Calculated properties

IrGe in Pnma, #62 / PBEsol / mean atomic volume 15 Å³/atom [experimental value: volume 15.37 Å³/atom (diffraction)]
UPdSb2 in P4/nmm, #129, +3% biaxial strain parallel to (001), zero out-of-plane strain / LDA / density of states within about 0.4 eV of the Fermi energy 1.981 states/eV per atom / largest on-site spin moment 1.875 Bohr magnetons
Co3CuMg2 in P3m1, #156, pressurized to 4.5 GPa / r2SCAN / density of states within about 0.2 eV of the Fermi energy 0.494 states/eV per atom / spin polarization near E_F -38.55 % / largest on-site spin moment 1.852 Bohr magnetons
Ag2Sn3 in P63/mmc / PET-OMAD-S (machine-learned potential) (remark: without LO-TO splitting) / maximum zone-center phonon frequency (no LO-TO splitting) 165 cm^-1